DFT results

| Formula | Symmetry | System | lab value | Functional | Remark | net magnetization [Bohr magnetons per atom] |
|---|---|---|---|---|---|---|
| KReF<sub>6</sub> | Fm-3m, no. 225 | +3% strain along [110], no Poisson relaxation | - | GGA-PBEsol | - | 0.25 |
| FeCo<sub>8</sub> | I4/mmm, no. 139 | - | - | HSE | - | 1.98 |
| MnZnF4 | Pnc2 | - | - | r²SCAN50 | not the ground state | 0.83 |
| MgV<sub>2</sub>O<sub>4</sub> | R3m, no. 160 | - | - | LDA | not the ground state | 0.56 |
| PuIr<sub>3</sub>B<sub>2</sub> | P6/mmm, no. 191 | - | - | PBEsol+SOC | - | 0.80 |
| MnFe<sub>2</sub>MgN | P4/mmm, no. 123 | ε<sub>biax</sub> = +1% in the (001) plane | - | HSE | - | 1.64 |
| LaFe<sub>2</sub>Ge | P6<sub>3</sub>/mmc, no. 194 | - | - | PBEsol+SOC | - | 0.61 |
| FeMn<sub>2</sub>PtNi<sub>4</sub> | Pmmm, no. 47 | - | - | PBEsol+SOC | not the ground state | 1.55 |
| UMn<sub>2</sub>Ge<sub>2</sub> | I4/mmm, no. 139 | - | saturation moment per atom = 1.23 μB (single crystal, pulsed-field magnetisation along the easy c axis) | HLE17 | doubtful | 0.73 |
| NaFeH<sub>3</sub> | P6<sub>3</sub>/mmc, no. 194 | up-up-down-down antiferromagnetic order | - | r²SCAN+SOC | - | 0.00 |
| Fe3Pd2Ni | Imma | +0.8% biaxial strain in the (001) plane | - | r²SCAN | - | 1.75 |
| MoAu<sub>5</sub> | P-62m, no. 189 | - | - | r²SCAN | - | 0.18 |
| Re4Fe2PtPd3 | P4mm | - | - | r²SCAN | - | 0.42 |
| Fe<sub>2</sub>WCSn | P4/mmm, no. 123 | - | - | LDA | - | 0.52 |
| CrV2Te4 | Cm | - | - | BEEF-vdW | - | 0.41 |
| BaIrPtO<sub>6</sub> | P312, no. 149 | under biaxial strain of +1% in the (0001) plane, other dimensions fixed | - | GGA-PBEsol | - | 0.16 |